Computed values

At the r2SCAN level, NiCrOs₂O₈ (Cmmm) shows a heat of formation of -1.42 eV/atom. At the r²SCAN+D4 level, 1T-PtSe₂ shows a heat of formation of -0.45 eV/atom. At the r²SCAN+rVV10 level, RhVO₄ (P2₁) shows a heat of formation of -1.90 eV/atom. At the PBE level, CaUIr₂ (R3̄m) shows a heat of formation of -0.38 eV/atom. At the HSE06 level, Ca2Hf5O12 (P-1) shows a theoretical lowest direct bandgap of 6.20 eV. At the r2SCAN level, CsPaTe₃ (Pm3̄m) shows a r2SCAN electronic dielectric constant of 14.08. According to r2SCAN, antiperovskite Mn₃IrN (Pm3̄m) has a volumetric mass density of 10.15 g cm⁻³, a decomposition energy (negative if stable) of 2 meV atom⁻¹, an atomisation energy per atom of 4.83 eV/atom and a DOS(E_F) of 0.31 per eV per atom. According to r2SCAN, Ni₆Fe₃Si₃O₁₆ (Cm) has a theoretical lowest direct bandgap of 0.73 eV. According to PBE, HoTa₃WC₅ (R3m) (spin-unpolarized) has a volumetric mass density of 13.46 g cm⁻³ and a DOS(E_F) of 0.31 per eV per atom. At the PBE0 level, dolomite CaMg(CO₃)₂ shows a volume per atom of 10.7 A^3/atom. Experiment gives it a volume of 10.67 Å³/atom (diffraction). According to r2SCAN, Ca₂AuP₂ (P4/mbm) has a net magnetization of 0.00 μB per atom. At the HSEsol level, CsCd₄P₃ (P4/mmm) shows a volume per atom of 25.3 A^3/atom. At the r2SCAN level, PbMoF₅ (Amm2) shows a volumetric mass density of 4.85 g cm⁻³, a decomposition energy (negative if stable) of 112 meV atom⁻¹ and an atomisation energy per atom of 4.30 eV/atom. According to HSEsol, Mg₃CdS₄ (Pmn2₁) has a net magnetization of 0.00 μB per atom. According to r²SCAN+U, schafarzikite (FeSb₂O₄) has a volume per atom of 16.0 A^3/atom. Measurements on it find a volume of 15.60 Å³/atom (diffraction). At the PBEsol level, Ba₄Cu₃ReO₁₂ (R3̄m) shows a net magnetization of 0.00 μB per atom. According to r2SCAN, SmZrSb (I4/mmm) (remark: 4f moments left out) has a net magnetization of 0.10 μB per atom. According to rev-vdW-DF2, BiScTe₃ (R3m) has a volume per atom of 31.9 A^3/atom. According to r²SCAN+rVV10, KVTe₂ (P3̄m1) has a volume per atom of 29.2 A^3/atom. According to r2SCAN, MgZrRu₆B (F4̄3m) has a net magnetization of 0.17 μB per atom. At the PBEsol+DMFT at 600 K with a fixed double counting, paramagnetic level, Ti₃VSn₂ (P6̄m2) (double counting: fixed, kelvin: 600) shows a paramagnetic DMFT band gap of 0.0 eV, a ratio of the DMFT effective mass to the band mass of 1.8, a DMFT electronic specific heat coefficient per formula unit of 33.1 mJ/(mol K²), a largest long-lived local moment along one axis in paramagnetic DMFT of 1.3 μ_B and a maximum root-mean-square z component of the instantaneous local moment in DMFT of 2.37 μ_B. According to r2SCAN, SrCaMnN₃ (Cc) has a highest magnetic moment on any atom of 1.26 μ_B, a μ_0M_s of 0.00 T and an energy change from FM to the most stable non-FM ordering of -36 meV per magnetic atom. According to PBE, CoSbS (P2₁3) has a bulk modulus B_0 of 116 GPa. At the spin-polarised G0W0@r²SCAN (with PBEsol+U's spin-orbit coupling added) level, CrTaO₄ (Cmmm) (start: r²SCAN) shows an E_g (r²SCAN+G₀W₀+SOC) of 2.09 eV, a conduction band edge spin splitting (r2SCAN+G0W0 with SOC) of 0.00 eV and a spin-orbit-corrected offset of the lowest empty d level above E_C in single-shot GW starting from r2SCAN of 0.00 eV. According to r²SCAN+U, NaMoF₆ (C2/m) (remark: the magnetic order is undecided) has a highest magnetic moment on any atom of 0.53 μ_B, a μ_0M_s of 0.09 T and an energy change from FM to the most stable non-FM ordering of 0.0 meV per magnetic atom. According to r²SCAN+rVV10, Ba4Fe2Te5I4 (I4/m) has a net magnetization of 0.00 μB per atom. According to PBE, LaCr₂B₆ (Immm) has a modulus of rigidity (G) of 184 GPa and an elastic modulus (E) of 435 GPa. According to PBE, LuAlB₄ (Cmmm) has a net magnetization of 0.00 μB per atom. At the r2SCAN level, AgFeF₄ (R3) shows a theoretical energy gap of 1.19 eV. At the r2SCAN level, Ti₇AlH₂ (P4/mmm) shows a highest magnetic moment on any atom of 0.43 μ_B, a μ_0M_s of 0.09 T, an abs(P(E_F)) of 5 % and an energy change from FM to the most stable non-FM ordering of 8 meV per magnetic atom. According to r2SCAN, Ce₂ScB₆C₃ (P6/mmm) has a theoretical energy gap of 0.00 eV. According to PBE, LaY₂In₃ (P3̄m1) has a volume per atom of 28.2 A^3/atom.